First-principles data

1. CaSrBr4 (P4/nmm, #129), on the lattice of SrPbBr4: r²SCAN+rVV10 theoretical smallest direct gap 3.592 eV
2. HgO (P6_3mc, #186): MACE-MPA-0 (machine-learned potential) mean atomic volume 18.7 Å^3/atom; vs expt.: HgO (Imm2): volume = 16.13 Å³/atom (diffraction)
3. InNi2As (Pmn2_1, #31): PET-OMat-S (machine-learned potential) bulk modulus B 110 GPa
4. SnGe2Se3 (P-3m1, #164), +1% biaxial strain in the (0001) plane, other dimensions held: MACE-MPA-0 (machine-learned potential) strain energy per atom 1.798 meV atom⁻¹, average in-plane stress (σ_xx + σ_yy)/2 (tensile > 0) 1.167 GPa
5. L11 NiCu (R-3m): PBE average v_F 3.362 10⁵ m/s
6. Ti2SnO6 (C2, #5): PBEsol a-axis length 9.861 Å, b lattice parameter 5.557 Å, unit-cell edge length c 6.160 Å, crystal density 3.054 g/cm³, average nearest-neighbor distance 1.819 Å, angle between the a and c axes of the conventional cell 90.64 °
7. Ta2HfMgO8 (C2, #5), +1% uniaxial strain along [001], other dimensions held: SevenNet-l3i5 (machine-learned potential) strain energy per atom 1.342 meV atom⁻¹, axial stress under uniaxial loading (tensile positive) 3.772 GPa
8. Nb3Ta2P5 (P-6m2, #187): PET-OMat-S (machine-learned potential) single-crystal elastic constant C44 182.1 GPa, polycrystalline Poisson's ratio ν (Hill average) 0.241, isotropic aggregate V_P 6.529 km s⁻¹, transverse elastic wave velocity in the polycrystal 3.813 km s⁻¹, Debye temperature Θ_D from the average sound velocity 498.6 K
9. HgZn3S4 (P3m1, #156): PET-OMat-S (machine-learned potential) formation enthalpy -0.62 eV per atom
10. hexagonal close-packed Pd: r2SCAN mean atomic volume 15.1 Å^3/atom; vs expt.: Pd (Fm-3m): volume = 14.75 Å³/atom (diffraction)
11. delta′-NbN (P6_3/mmc, #194), started as NiAs type: PET-OMAD-S (machine-learned potential) energy relative to the rock-salt phase 0.50 meV atom⁻¹
12. InY2AlN4 (P-4m2): r2SCAN single-crystal elastic constant C33 112.2 GPa, single-crystal elastic constant C44 51.21 GPa, polycrystalline Poisson's ratio ν (Hill average) 0.340, isotropic aggregate V_P 5.989 km s⁻¹, transverse elastic wave velocity in the polycrystal 2.949 km s⁻¹, Debye temperature Θ_D from the average sound velocity 400.4 K
13. MgSc2SiO6 (P-6m2), at 3 GPa: PBE mean atomic volume 10.7 Å^3/atom
14. BiScO3 (R3c, #161): r2SCAN (remark: doubtful: it includes the strain energy of another functional's geometry) formation enthalpy -2.58 eV per atom
15. Pb2ZrTiO6 (Pmm2), +1% biaxial strain in the (001) plane: PBEsol mean atomic volume 13.7 Å^3/atom
16. Fe7Mn (Cmmm, #65): LDA (VWN) theoretical VBM–CBM gap 0.00 eV